First-principles data

Task: estimate the PBEsol result for Ti2InN in P63/mmc.
Answer: net magnetization 0.0 μB/atom

Q: What does r²SCAN give for interstitial O in Ru2Ge3 in P-4c2?
A: The E_bind (single O interstitial) is -0.19 eV, the volume change on inserting one O atom is 8.7 Å³ and the change in total magnetic moment of the cell on adding one O atom is 0.00 Bohr magnetons.

Q: What does r²SCAN+rVV10 give for gamma-trititanium pentoxide in C2/c?
A: The formation enthalpy is -3.3 eV atom⁻¹.
Experiment gives Ti3O5 (C2/m) a formation enthalpy of -3.186 eV/atom (298 K, Kubaschewski thermochemical tables).

Q: What does r²SCAN+rVV10 give for TlGe3SbTe5(001) surface in Cm?
A: The γ_surf is 0.3 J m-2.

Task: estimate the r²SCAN+rVV10 result for TlAg2AlTe4 in I-4.
Answer: atomic volume 32 Å³/atom

Task: estimate the r²SCAN+rVV10 result for LiMgGa2 in F-43m.
Answer: formation enthalpy -0.1 eV atom⁻¹

Task: estimate the r²SCAN result for Y2PtGe(100) surface in P21/m.
Answer: E_vac − E_F 3.0 eV

Task: estimate the HSE06 result for Al2S3 in Cc.
Answer: calculated minimum direct band gap 4.08 eV
In experiments on Al2S3 (α, P61), the band gap is 4.1 eV (300 K).